tetragonal Sn<sub>2</sub>CO<sub>2</sub> (I-4m2, no. 119), at p = 1.5 GPa by DFT-PBEsol -> V/N 14.0 Å3/atom
tetragonal PbCl<sub>2</sub> (P4<sub>2</sub>/mnm, no. 136) by DFT-PBE -> V/N 34.7 Å3/atom; vs experiment: PbCl2 (Pnma): volume 25.91 Å³/atom (diffraction)
hexagonal ZnS (P6<sub>3</sub>mc, no. 186), -0.75% uniaxial deformation along [0001] by PET-MAD-S 1.6 (machine-learned potential) -> V/N 19.5 Å3/atom; vs experiment: unstrained ZnS (16-layer polytype, P63mc): volume 19.78 Å³/atom (diffraction)
epsilon-FeSi (P2<sub>1</sub>3, no. 198) by DFT (r2SCAN) -> V/N 10.7 Å3/atom